Simulation summary

GGA-PBEsol predicts that the (11-20) surface of hexagonal CsMgCl3 (P63/mmc) (14.9 Å film) has a CBM depth below vacuum of 1.74 eV.

GGA-PBE gives Hf4Sn2SiGeO16 (Pmmm) a longitudinal sound speed in the polycrystalline material of 6.569 km s⁻¹, a transverse acoustic velocity vT in polycrystalline form of 3.588 km s⁻¹ and a Debye temperature from elastic constants of 524.5 K.

Measurements on InAs (phase not stated) find an electron affinity of 4.9 eV (vacuum-cleaved surface). r2SCAN+rVV10 gives the (10-10) surface of wurtzite InAs (P63mc) (14.9 Å film) a CBM depth below vacuum of 4.41 eV.

DFT-LDA gives FePdSi4 (R-3m) (remark: doubtful: it includes the strain energy of another functional's geometry) a ΔEf of -0.42 eV atom⁻¹.

GGA-PBEsol predicts that the (101) surface plane of rutile germania (P42/mnm) (slab thickness = 4.8 Å) (remark: doubtful: it includes the strain energy of another functional's geometry) has a surface energy per unit area of 1.11 J/m2.

GGA-PBE gives the (10-11) surface of Rb2CO3 (P63/mcm) (6.1 Å film) a CBM depth below vacuum of 0.89 eV.

WC predicts that the (11-20) surface plane of SrGa2H2 (P-3m1) (slab thickness = 6.7 Å) has a calculated band gap Eg of 0.00 eV.

GGA-PBE gives a neutral Se-on-Mg antisite defect (Se_Mg) in MgCdSe2 (R3m) (periodic cell with 28 atoms) a calculated largest gap near EF of 0.984 eV and a calculated E_LUMO − E_HOMO of 0.984 eV.

When SiC (phase not stated) is measured, the mean surface energy is 2.8 J/m² (ceramic). rev-vdW-DF2 gives the (11-20) surface of SiC (R-3m) (10.8 Å film) (remark: doubtful: it includes the strain energy of another functional's geometry) a surface energy per unit area of 2.74 J/m2.

GGA-PBE gives Li-site Zn (Zn_Li) (6-fold site) in Li2TiMoO6 (R3) (25% Zn doping) (remark: doubtful: the run may have ended in a false, metastable or unconverged electronic or spin state) a calculated largest gap near EF of 2.297 eV.

GGA-PBEsol predicts that the (110) surface plane of Hf3AlN (Cmcm) (slab thickness = 12.6 Å) has a calculated band gap Eg of 0.00 eV.

GGA-PBEsol gives a neutral missing As atom (v_As) (next to 4 In) in In3GaP2As2 (Pmm2) (periodic cell with 32 atoms) (remark: doubtful: the moment doesn't fit the electron count, so bands are partly filled on this k-mesh) a calculated E_LUMO − E_HOMO of 0.000 eV.

As measured, HfTiO4 (orthorhombic, Pbcn) has an optical gap of 3.42 eV (nanostructure, nanocrystalline sputtered film, allowed indirect transition, optical transmission). GGA-PBE predicts that the (100) surface plane of hafnium titanate (C2/m) (slab thickness = 5.1 Å) has a calculated band gap Eg of 2.66 eV.

In experiments on NiSe (P63/mmc), the volume is 15.51 Å³/atom (diffraction). GGA-PBEsol predicts that hexagonal nickel(II) selenide has a mean atomic volume of 14.7 Å³ per atom.

SevenNet-l3i5 (machine-learned potential) predicts that a neutral missing F atom (v_F) in lithium barium fluoride (Pm-3m) (40-atom supercell, referenced to the pure elements) has a defect formation enthalpy ΔHf of 5.14 eV.

r²SCAN predicts that the (100) surface plane of copper diselenide (Pnnm) (slab thickness = 10.1 Å) has a density of states N(E) averaged over approximately EF ± 0.2 eV of 0.608 states/eV per atom.

GGA-PBEsol predicts that O-site N (N_O) (next to 2 Ru) in LaSbRu2O6 (R3) (8.33% N doping) (remark: doubtful: the average over energy may be far from the value at the Fermi level itself, and can even change the other way) has a density of states N(E) averaged over approximately EF ± 0.4 eV of 0.379 states/eV per atom.

Experiment gives CuMnO2 (P-1) an ordered moment of 3.05 μB (triclinic, magnetically ordered, powder, for Mn, earlier neutron diffraction). GGA-PBEsol predicts that CuMnO2 (P-1) has a largest on-site spin moment of 3.051 Bohr magnetons.

GGA-PBEsol predicts that the (11-20) surface plane of SnSiGe2 (R3m) (slab thickness 4.1 Å, H-passivated) has a nucleus-to-nucleus film thickness excluding hydrogen atoms of 2.142 Å and a minimum interatomic distance excluding H atoms of 2.390 Å.

PET-OMat-S (machine-learned potential) predicts that a neutral missing Ga atom (v_Ga) in a sheet of gallium(II) telluride (36-atom simulation cell, Te-rich chemical potentials) has a defect formation enthalpy ΔHf of 1.06 eV.

PET-OMat-S (machine-learned potential) predicts that Pt3Te3SeS2 (R3) has a ΔEf of -0.36 eV atom⁻¹.

GGA-PBEsol gives the (110) surface plane of iron monoaluminide (Pm-3m) (slab thickness = 10.1 Å) a density of states N(E) averaged over approximately EF ± 0.2 eV of 0.985 states/eV per atom, a DOS spin polarization near EF of -53.42 % and a largest on-site spin moment of 1.899 Bohr magnetons.

GGA-PBEsol predicts that Sn3GeO8 (Cmmm) has a lattice constant a of 6.610 Å, a lattice constant b of 6.637 Å, a unit-cell parameter c of 6.268 Å, a theoretical density of 6.724 g/cm³, an average nearest-neighbor distance ⟨dNN⟩ of 1.973 Å and an avg. distance from Ge to its 6 NNs of 1.925 Å.

PET-MAD-S 1.6 (machine-learned potential) predicts that Pt2CuAl6 (P-3m1) has a mean atomic volume of 16.8 Å³ per atom.